Simulation summary

- lithium iron fluoride (LiFeF₄) (I4̄): DFT-r2SCAN net magnetic moment μ 0.83 μB per atom
- calcium zinc oxide (Ca₃ZnO₄) (Pm3̄m): PET-OMAD-S (machine-learned potential) bulk modulus B_0 120 GPa
- intermetallic Ni₃PdIn₈ (Pm3̄m): DFT-r2SCAN (remark: without LO-TO splitting) highest-frequency Γ mode without LO–TO splitting 190 cm^-1
- indium aluminum nitride (InAl₂N₃) (P3m1), +2.25% biaxial strain parallel to (101̄0), zero out-of-plane strain: DFT-PBEsol (remark: doubtful) static dielectric constant 10.9
- Ca4N2HCl (R-3m): DFT-HSE06 calculated energy gap 3.27 eV
- scandium tin niobium oxide (ScSn₂NbO₆) (Amm2): DFT-PBEsol bulk modulus B_0 101 GPa
- InGa6P7 (R3m): DFT-HSE06 lowest optical phonon frequency at Γ (imaginary shown as negative) 42.55 cm^-1
- As₄S₈Si (F4̄3m), at p = 1 GPa: DD-PBE0 calculated min. direct gap 2.210 eV
- LaAuIn2Si (Imm2): DFT-r2SCAN lowest optical phonon frequency at Γ (imaginary shown as negative) -57.48 cm^-1
- WZ indium(III) arsenide: GW (G0W0@HSE06) calculated energy gap 0.46 eV [lab value: InAs (wurtzite, P63mc): band gap 0.48 eV (nanostructure, 10 K, polarized photocurrent spectroscopy)]
- InAl3P2Sb2 (Cm), -1% biaxial strain in the (001) plane: DFT-HSE06 calculated min. direct gap 1.701 eV, elastic strain energy 1.940 meV per atom, average in-plane stress (tensile positive) -1.216 GPa
- VW2 (I4/mmm): BEEF-vdW lowest optical phonon frequency at Γ (imaginary shown as negative) 161.0 cm^-1
- intermetallic CaRhGa₃ (I4mm): DFT-HSE06 (remark: doubtful: it includes the strain energy of another functional's geometry) formation energy per atom -0.61 eV atom⁻¹
- high-cristobalite aluminum orthophosphate: DFT-r2SCAN formation energy per atom -2.84 eV atom⁻¹ [lab value: AlPO4 (phase not stated): formation enthalpy -1733.8 kJ/mol, or -2.9949 eV/atom (single crystal, 298 K)]
- manganese rhodium boride (Mn₂RhB₂) (Cmmm): PET-OMat-S (machine-learned potential) (remark: without LO-TO splitting) highest-frequency Γ mode without LO–TO splitting 780 cm^-1
- C₃Si₂Ti (P3m1), at p = 10 GPa: DFT-r2SCAN a-axis lattice constant 3.098 Å, lattice constant c 7.754 Å, density 3.608 g cm⁻³, average nearest-neighbor distance 1.884 Å, shortest C–neighbor distance in the first coordination shell 1.853 Å, distance from C to its farthest first-shell neighbor 2.048 Å
- ordered Mg₀.₇₅Hg₀.₂₅S (P4̄3m): PBEsol+D3(BJ) (remark: without LO-TO splitting) highest-frequency Γ mode without LO–TO splitting 370 cm^-1
- O₁₂Sb₆W (R3̄): DFT-PBEsol stiffness matrix element C33 115.5 GPa, stiffness matrix element C44 18.87 GPa, highest Γ-point phonon frequency of the simulation cell 840.1 cm^-1, Voigt-Reuss-Hill Poisson ratio ν_VRH 0.277, speed of sound (longitudinal, polycrystalline) 2.966 km s⁻¹, isotropic aggregate V_S 1.646 km s⁻¹
- cadmium zinc selenide (CdZn₂Se₃) (Cc): DFT (LDA) (remark: doubtful: it includes the strain energy of another functional's geometry) formation energy per atom -0.60 eV atom⁻¹
- magnesium cadmium mercury sulfide (MgCdHg₃S₅) (R3m): DFT-r2SCAN formation energy per atom -0.63 eV atom⁻¹
- manganese zinc cobalt selenide (MnZn₂CoSe₄) (P4̄2m), -0.75% uniaxial deformation along [001]: DFT-r2SCAN net magnetic moment μ 1.00 μB per atom
- ZrTiSe4 (C2/m): DFT-HSE06 calculated min. direct gap 0.458 eV
- intermetallic NiAgPb₄ (P4/mmm): OFR2 cell volume per atom 25.1 Å^3/atom
- scandium tantalum phosphide (ScTaP) (P4/nmm): WC density of states within about 0.2 eV of the Fermi energy 0.537 states/eV per atom
- BaAuGa2Si (I4mm): PET-OMat-S (machine-learned potential) stiffness matrix element C44 40.43 GPa, Voigt-Reuss-Hill Poisson ratio ν_VRH 0.264, speed of sound (longitudinal, polycrystalline) 3.590 km s⁻¹, isotropic aggregate V_S 2.034 km s⁻¹, θ_D^el 238.1 K
- LaYPtRh (Amm2): DFT-r2SCAN calculated energy gap 0.00 eV
- intermetallic MgZr₂Rh (P4mm), at p = 6 GPa: DFT-r2SCAN cell volume per atom 18.6 Å^3/atom
- V3Mo2 (Fmmm): r2SCAN+SOC calculated energy gap 0.00 eV
- Cs₆OTe₂ (P3̄m1): PET-OMat-S (machine-learned potential) (remark: without LO-TO splitting) highest-frequency Γ mode without LO–TO splitting 199 cm^-1
- L12 Ni₃V: DFT-HSE06 net magnetic moment μ 0.31 μB per atom
- AsCu₂Hf₂PSi₂ (P4mm): DFT-PBEsol bulk modulus B_0 148 GPa
- ordered Ge₀.₅Si₄.₅C (Pmm2), +1.6% uniaxial deformation along [100]: DFT-PBEsol (remark: without LO-TO splitting) highest-frequency Γ mode without LO–TO splitting 600 cm^-1